Calculated properties

r2SCAN meta-GGA predicts that Ba2FeMoO6 in I4/mmm has a mass per unit volume of 6.60 g/cc, a ΔE vs. competing phases of 11 meV/atom, a cohesive energy of 5.71 eV atom⁻¹ and a DOS(E_F) of 0.19 per eV per atom.
DFT (PBE) gives CuScGe in P6̄2m, hexagonal a theoretical bandgap energy of 0.0 eV.
r2SCAN meta-GGA gives Rh₅BaGe₂Sb in Cmcm, orthorhombic a magnetic moment of 0.0 μB/atom.
HSE06 hybrid DFT predicts that CaLaO₄N in Cm, monoclinic has a magnetic moment of 0.0 μB/atom.
r2SCAN meta-GGA predicts that FeRb₂Te₂ in Ibam, orthorhombic has a magnetic moment of 0.0 μB/atom.
HSEsol gives ZrAg₄S₄ in I4̄2m, tetragonal a heat of formation of -0.6 eV atom⁻¹.
r2SCAN meta-GGA gives CdCoVO4 in Imma a mass per unit volume of 5.85 g/cc and a cohesive energy of 4.92 eV atom⁻¹.
r²SCAN+U predicts that FeLiO₂ in I4̄2d, tetragonal has a maximum local magnetic moment of 3.70 Bohr magnetons, a saturation magnetisation μ_0M_s of 0.00 T and a ferromagnetic stabilization energy relative to the lowest competing magnetic order of -277 meV per magnetic atom. Measurements on FeLiO2 (tetragonal, I41/amd) find an ordered moment of 4.5 μB (for Fe, 77 K).
DFT (PBE) predicts that NiMoP in Pnma, orthorhombic has a magnetic moment of 0.0 μB/atom.
r2SCAN meta-GGA gives B20 CrSi a K_0 of 154 GPa.
r²SCAN+U gives AlU₃O₁₂H₆ in R3̄, rhombohedral a mass per unit volume of 5.97 g/cc and a ΔE vs. competing phases of 40 meV/atom.
GW (G0W0@r²SCAN) predicts that ZrEr₂S₅ in Pnma, orthorhombic (remark: 4f levels left out) has a theoretical bandgap energy of 2.4 eV.
r2SCAN meta-GGA gives MnCrMoO6 in P42nm a mass per unit volume of 5.47 g/cc, a ΔE vs. competing phases of 18 meV/atom and a cohesive energy of 5.44 eV atom⁻¹.
r²SCAN+U+rVV10 gives Fe2O2(OH)Cl in Pmn21 a theoretical direct gap E_g^dir of 1.95 eV.
r2SCAN meta-GGA gives Cs2PtHg in Cmcm a heat of formation of -0.2 eV atom⁻¹.
r2SCAN meta-GGA predicts that PtTaB in Cmcm, orthorhombic has a mass per unit volume of 17.02 g/cc, a ΔE vs. competing phases of 2 meV/atom, a cohesive energy of 7.39 eV atom⁻¹ and a DOS(E_F) of 0.29 per eV per atom.
r2SCAN meta-GGA gives AlRu₂Ce in Fm3̄m, cubic a heat of formation of -0.5 eV atom⁻¹.
r²SCAN+U gives MnB₂O₄ in C222, orthorhombic a heat of formation of -2.3 eV atom⁻¹.
a learned potential, on a structure that the potential relaxed and DFT didn't gives NbMgNa₃O₅ in P1, triclinic a volume after relaxation with a machine-learning interatomic potential instead of DFT of 11.56 Å³ per atom, an energy of formation ΔE_f from a machine-learned interatomic potential at the geometry optimized with that potential rather than DFT of -2.479 eV atom⁻¹ and a MLIP energy above competing phases (MLIP-relaxed structure, no DFT relaxation) of 108 meV/atom.
r2SCAN meta-GGA predicts that HfMoO₇Te in P3m1, trigonal has a mass per unit volume of 5.75 g/cc, a ΔE vs. competing phases of 62 meV/atom and a cohesive energy of 5.66 eV atom⁻¹.
r²SCAN+rVV10 predicts that BiAgOI₂ in P2₁/m, monoclinic has a theoretical bandgap energy of 0.9 eV.
r²SCAN+rVV10 predicts that Bi₃GdO₆ in P2/c, monoclinic has a theoretical bandgap energy of 1.4 eV.
HSE06 hybrid DFT gives rhombohedral CrCl₃ in R3̄, rhombohedral an E_g^HSE06 of 3.94 eV. Experiment gives it an optical gap of 1.76 eV (single crystal, low-temperature absorbance).
r²SCAN+rVV10 gives Y₂Na₂PoSe₃ in R3m, rhombohedral a heat of formation of -1.8 eV atom⁻¹.